Computed values

Formula; Space group; Case; observed; Theory; Remark; Maximum zone-center phonon frequency (no LO-TO splitting) [1/cm]
SrCuO2; Cmcm; -2% biaxial strain in the (010) plane; unstrained SrCuO2 (Cmcm): highest zone-centre phonon = 580 cm⁻¹ (single crystal, polarized far-infrared reflectivity fit); PET-OMAD-S (machine-learned potential); without LO-TO splitting; 603
hexagonal Rb2CdZnP2; P-6m2; -; -; PBEsol; without LO-TO splitting; 323
rhombohedral Ga5PAsSb3; R3m; -; -; r2SCAN; without LO-TO splitting; 346
AlB2-type ScB2; P6/mmm; +0.8% biaxial strain in the (0001) plane; -; HSE06; without LO-TO splitting; 805
SrMg2Ti2O7; Imm2; -; -; r2SCAN; without LO-TO splitting; 781
trigonal Hg5S4Te; P3m1; -; -; PBEsol; without LO-TO splitting; 280
hexagonal InFeO3; -; at 9 GPa; -; r2SCAN; "not the ground state; without LO-TO splitting"; 690
MgCd2S3; I-4m2; +1.5% uniaxial strain along [001]; -; r2SCAN; without LO-TO splitting; 355
triclinic InGa5P4As2; P1; -; -; r2SCAN; without LO-TO splitting; 377
rhombohedral Pb7S2SeTe4; R3m; -; -; PET-MAD-S 1.6 (machine-learned potential); without LO-TO splitting; 212
orthorhombic HgMg3Te4; Amm2; -1% uniaxial strain along [001]; -; r2SCAN; without LO-TO splitting; 279
rhombohedral Pb3CdS2Se2; R3m; -1.5% uniaxial strain along [11-20]; -; HSE06; without LO-TO splitting; 237
orthorhombic CaO2; Cmcm; on the lattice of SrO2; -; LDA; without LO-TO splitting; 875
rhombohedral RbBrF2; R-3m; -2.25% biaxial strain in the (0001) plane; -; vdW-DF-cx; without LO-TO splitting; 458
rhombohedral NaRhS2; R-3m; -; -; LDA; without LO-TO splitting; 332
orthorhombic Sr2CdO3; Immm; -; -; PBEsol; without LO-TO splitting; 398
monoclinic WMoSe4; Cm; at 6 GPa; -; optB88-vdW; without LO-TO splitting; 334
orthorhombic YGaTe2; Amm2; -; -; PET-MAD-S 1.6 (machine-learned potential); without LO-TO splitting; 191
Pt2S3Te; P3m1; +1.5% biaxial strain in the (0001) plane; -; r2SCAN+D3(BJ); without LO-TO splitting; 324
trigonal NbWS3Te; P3m1; -; -; r2SCAN+D3(BJ); without LO-TO splitting; 397
orthorhombic Mg3Au2Cu; Cmmm; -; -; HSE06; without LO-TO splitting; 273
orthorhombic Al3P2As; Pmn2_1; -; -; GFN1-xTB (tight binding); without LO-TO splitting; 424
rhombohedral CdZn3STe3; R3m; -; -; Stillinger-Weber (force field); without LO-TO splitting; 401
CsRbCa2As2; P4mm; -; -; r2SCAN; without LO-TO splitting; 222